monoclinic rubidium tungstate [C2/m, #12]; r²SCAN+rVV10; volume 19.8 Å³/atom [expt.: volume = 20.38 Å³/atom (diffraction)]
rhombohedral SnCs₄Cl₆ [R-3c, #167]; r2SCAN; E_form -1.99 eV atom⁻¹
MnPd2F6 [R3]; r²SCAN+U; volume 14.8 Å³/atom
hexagonal BeMoB [P6₃/mmc, #194]; r2SCAN; density ρ 6.92 g cm⁻³; E_hull (compound itself excluded from the hull) -18 meV/atom; cohesive energy 5.62 eV atom⁻¹; electronic density of states at the Fermi level N(EF) 0.29 per eV per atom